- FeZr3Si3 [C2/m]: r2SCAN meta-GGA density 5.88 g/cm³, energy above competing phases 9 meV/atom, cohesive energy 5.96 eV/atom, states at Fermi level 0.42 per eV per atom
- ZrSrGeO5 [C2/c]: r2SCAN+rVV10 formation energy -3.04 eV/atom
- ZnHfO3 [R-3]: HSE06 hybrid DFT computed least direct gap 5.99 eV
- CoNb4Si (102) [P4/mcc], spin-paired calculation: DFT (PBEsol) work function 3.93 eV
- LiKTe2 [C2]: r2SCAN+rVV10 formation energy -0.88 eV/atom
- W7Sr24SeO48 [P-1]: r2SCANh formation energy -2.89 eV/atom
- Ga20La12O47Se (11-1) [P1]: r2SCAN meta-GGA surface energy 1.10 J/m2
- Sn15TiH64 [P1]: DD-r2SCANH with spin-orbit coupling computed band gap 4.65 eV
- TmBi2O4I [P4/mmm]: r2SCAN+D4 volume 17.9 Å³/atom; vs experiment: volume 18.01 Å³/atom (diffraction)
- CdSrO2 [R-3m]: r2SCAN+rVV10 shear modulus 47 GPa, Young's modulus 124 GPa
- Sc4As3Te [Cmmm]: r2SCAN meta-GGA net magnetic moment 0.00 μB/atom
- Ag2KPS4 [I-42m]: an optimally tuned hybrid (PBE-based, with a spin-orbit correction) computed excess of the least direct gap over the band gap, by the optimally tuned hybrid 0.53 eV
- V5CuO12 [C2], double counting: fixed, kelvin: 600: r2SCAN+DMFT at 600 K with a fixed double counting magnetic ions' share of the states at the poorer edge of the gap by DMFT, taken as 0 if there is no gap or a wide band sets it 0.00 %
- MgB2C2 [Pnnm]: HSE06 hybrid DFT computed band gap 2.20 eV
- Al2Co3Mn [P4/mmm]: r2SCAN meta-GGA density 6.90 g/cm³, energy above competing phases 29 meV/atom, cohesive energy 4.48 eV/atom, states at Fermi level 0.34 per eV per atom
- Li2C2H2N10·3H2O [P-1]: r2SCAN+D4 density 1.71 g/cm³, energy above competing phases 214 meV/atom
- Sn2MgB2O8 [P-1]: r2SCAN+rVV10 volume 10.6 Å³/atom
- Ga2TeS2 [I41md]: HSE06+D3 net magnetic moment 0.00 μB/atom
- Ga3InSb4 [P-43m], tungsten incorporated on the indium sublattice (W(In)): the study of a defect in HSE06 (with r2SCAN+rVV10's lattice and size correction) defect's donor level by HSE06, below the conduction-band bottom 0.10 eV, defect's deepest level by HSE06, from the nearer band edge 0.10 eV
- ZrAl8C7 [R-3m], (10-14) surface: r2SCAN meta-GGA (remark: on (10−14), next to Al) barrier to splitting gaseous H2 in r2SCAN 0.273 eV, barrier to splitting adsorbed H2 in r2SCAN 0.37 eV, transition-state energy for splitting H2 in r2SCAN 0.27 eV
- Ca5Ge2Bi [I4/mcm]: r2SCAN+rVV10 elongation of the equilibrium shape 1, flatness of the equilibrium shape 1.11, mean surface energy of the equilibrium shape 0.867 J/m², formation energy of a 5 nm particle -0.685 eV per atom, sphericity of the equilibrium shape 0.97
- Bi5Zr2O12 [C2/m], (001) surface: r2SCAN+rVV10 surface energy 0.45 J/m2
- MgAgF3 [R-3c]: r2SCAN meta-GGA density 5.27 g/cm³, energy above competing phases -11 meV/atom, cohesive energy 4.22 eV/atom
- Tl2Ca3Br8 [C2/m]: r2SCAN+rVV10 density 4.13 g/cm³, energy above competing phases 39 meV/atom, cohesive energy 3.64 eV/atom